DFT results

CrB, film with its surfaces parallel to the (001) planes, slab thickness of about 9 Å by optB86b-vdW -> calculated band gap 0.00 eV
Li₄GeSiS₆ (space group Cm) by GGA-PBE -> shortest distance between two atoms 2.094 Å
SnSSe (space group Cm), sheet, 1 layer by DFT-LDA -> calculated band gap 0.85 eV [observed: SnSSe (alloy, P-3m1): band gap = 1.59 eV (nanostructure, diffuse reflectance)]
Ga7FeSe8 (space group Cm), middle pair by PBE+D3(BJ) -> interaction energy of the pair (negative for attraction) 0.037 eV
L10 PtPd by SevenNet-0 (machine-learned potential) -> volume 15.6 Å³ per atom
ScBiO₃ (space group R3c), Mn_Sc center, substitution level 1/6 by GGA-PBE -> lattice constant a 5.728 Å, lattice constant c 14.54 Å, mean distance from the doped site to its 6 nearest neighbours 2.082 Å, change in volume per atom -1.333 %
Nb₂CO₂Se (space group P2₁), V_Nb⁰ center (next to 2 C and 2 O), 24-atom cell, μi = μi(pure element) by optB86b-vdW (remark: doubtful: it includes the strain energy of another functional's geometry) -> defect formation energy 3.83 eV
2H-MoSe₂ (space group P6₃/mmc), V_Se⁰ center, Se-rich limit, 24-atom supercell by PET-OMat-S+D3(BJ) (machine-learned potential) -> defect formation energy 3.28 eV